Benchmark for CeNiGa (P-62m)

Lattice constant a. Measurements give 6.951 Å. Calculations give 6.841 Å with DFT-r2SCAN and 6.677 Å with DFT (LDA).

Lattice constant c. In the lab it is 3.979 Å. Calculations give 3.977 Å with DFT-r2SCAN and 3.947 Å with DFT (LDA).